Simulation summary

Task: estimate the HSE06 result for the Au(Si) defect in alpha-cristobalite silicon(IV) oxide (25% Au).
Answer: calculated widest gap near the Fermi level 2.815 eV, calculated gap between filled and empty levels 0.000 eV, net spin moment of the cell 1 μB and largest spin moment on one atom 0.219 μB
In experiments on undoped SiO2 (quartz, P3121), the band gap is 9.0 eV (approximate).

Task: estimate the HSE06 result for the Si(Zn)^0 defect in monoclinic ZnSi3O7 (Cc) (44-atom cell).
Answer: calculated widest gap near the Fermi level 4.613 eV and calculated gap between filled and empty levels 4.613 eV

Task: estimate the PBEsol result for Pt substituting for Mg (site 2 of 2) in Mg2SiO4 (P-3m1) (25% Pt) (remark: doubtful).
Answer: calculated widest gap near the Fermi level 0.862 eV
Measurements on undoped Mg2SiO4 (Pnma) find an optical gap of 8.4 eV (optical absorption and reflectivity).

Task: estimate the HSE06 result for F substituting for O (site 1 of 7) in ThTa2O7 (C2/m) (1 in 28).
Answer: calculated widest gap near the Fermi level 4.184 eV and calculated gap between filled and empty levels 0.000 eV

Q: What does mBEEF give for orthorhombic BaMo2F8 (Immm) (remark: not the ground state)?
A: The calculated widest gap near the Fermi level is 2.121 eV and the calculated gap between filled and empty levels is 2.121 eV.

Task: estimate the MS1 result for the v(Hg)^0 defect in tetragonal CsNaHgTe2 (I-4m2) (45-atom cell).
Answer: calculated widest gap near the Fermi level 0.757 eV and calculated gap between filled and empty levels 0.000 eV

Q: What does revTPSS give for an atomically thin sheet of SrGe2As2?
A: The calculated widest gap near the Fermi level is 0.683 eV and the calculated gap between filled and empty levels is 0.683 eV.

Q: What does HSE06+D3(BJ) give for the Sb(i)^0 defect in monoclinic antimony sulphoiodide (C2/m) (36-atom cell)?
A: The calculated widest gap near the Fermi level is 0.983 eV and the calculated gap between filled and empty levels is 0.000 eV.
When undoped SbSI (paraelectric orthorhombic Pnma) is measured, the band gap is 1.89 eV (single crystal, 300 K, optical absorption spectroscopy).

Q: What does rMS-RPBEl give for BaAg2SnS2Se2 (C2)?
A: The calculated widest gap near the Fermi level is 0.508 eV and the calculated gap between filled and empty levels is 0.508 eV.

Task: estimate the r2SCAN result for B substituting for Cu in chalcopyrite CuAlSe2 (I-42d) (1 in 8) (remark: doubtful: the moment doesn't fit the electron count, so bands are partly filled on this k-mesh).
Answer: calculated widest gap near the Fermi level 0.624 eV and calculated gap between filled and empty levels 0.000 eV
When undoped CuAlSe2 (I-42d) is measured, the band gap is 2.5 eV (optical absorption and thermoreflectance).

Task: estimate the LDA result for Nb substituting for In (site 2 of 2) in γ-InSe (R3m) (1 in 14) (remark: doubtful).
Answer: calculated widest gap near the Fermi level 0.265 eV
When undoped InSe (γ, R3m) is measured, the band gap is 1.25 eV (single crystal, 298 K, PL peak energy, exfoliated multilayer flake about 20 nm thick, photoluminescence).

Task: estimate the DD-r²SCANH result for the Cs(K) defect in hexagonal KSrSb (P63/mmc) (1 in 16) (remark: doubtful: the step to a band edge, which was taken from another method's bands, may not hold here).
Answer: calculated widest gap near the Fermi level 1.508 eV and calculated gap between filled and empty levels 1.508 eV

Task: estimate the HSEsol result for trigonal Ga6P4AsSb (P3m1).
Answer: calculated widest gap near the Fermi level 0.538 eV and calculated gap between filled and empty levels 0.538 eV

Task: estimate the MS0 result for rhombohedral BiFeO3 (R3c).
Answer: calculated widest gap near the Fermi level 1.937 eV and calculated gap between filled and empty levels 1.937 eV

Q: What does HSE06 give for tetragonal YInAl2N4 (I-4)?
A: The calculated widest gap near the Fermi level is 3.031 eV and the calculated gap between filled and empty levels is 3.031 eV.

Q: What does HSE06 give for the Si(P) defect (site 3 of 4) in monoclinic ordered AlP0.625As0.375 (Cm) (1 in 10)?
A: The calculated widest gap near the Fermi level is 1.977 eV and the calculated gap between filled and empty levels is 0.000 eV.

Q: What does HSE06 give for the Y(Sr) defect in orthorhombic strontium scandate (Cmcm) (1 in 6)?
A: The calculated widest gap near the Fermi level is 4.182 eV and the calculated gap between filled and empty levels is 0.000 eV.

Q: What does PBEsol give for the Al(B) defect in monoclinic LaBS3 (C2/m) (1 in 8)?
A: The calculated widest gap near the Fermi level is 1.645 eV and the calculated gap between filled and empty levels is 1.645 eV.
Experimentally, undoped LaBS3 (Pna21) has a band gap of 3.18 eV.

Task: estimate the HSE06 result for the As(Cu) defect in chalcopyrite copper aluminium disulphide (1 in 10).
Answer: calculated widest gap near the Fermi level 1.997 eV and calculated gap between filled and empty levels 1.997 eV
Measurements on undoped CuAlS2 (chalcopyrite, I-42d) find a band gap of 3.49 eV.

Q: What does HSE06 give for the Pd(Sn) defect in LiNbO3-type zinc tin trioxide (1 in 8)?
A: The calculated widest gap near the Fermi level is 3.433 eV and the calculated gap between filled and empty levels is 3.433 eV.
Experiment gives undoped ZnSnO3 (R3c) a band gap of 3.4 eV.

Q: What does rVV10 give for the Sb(Si) defect in magnesium metasilicate ilmenite (1 in 8)?
A: The calculated widest gap near the Fermi level is 2.987 eV and the calculated gap between filled and empty levels is 0.245 eV.
In experiments on undoped MgSiO3 (enstatite, Pbca), the band gap is 8.8 eV (300 K, normal-incidence specular reflectance).

Q: What does HSE06 give for the Pb(Al) defect (next to 4 P) in orthorhombic Al4NP3 (Amm2) (1 in 24)?
A: The calculated widest gap near the Fermi level is 0.223 eV and the calculated gap between filled and empty levels is 0.000 eV.

Task: estimate the HSE06 result for the Se(Te) defect (10-fold site) in orthorhombic La2STe2 (Cmc21) (1 in 12).
Answer: calculated widest gap near the Fermi level 1.888 eV and calculated gap between filled and empty levels 1.888 eV

Task: estimate the DD-r²SCANH result for monoclinic In5AlAs6 (C2).
Answer: calculated widest gap near the Fermi level 0.831 eV and calculated gap between filled and empty levels 0.831 eV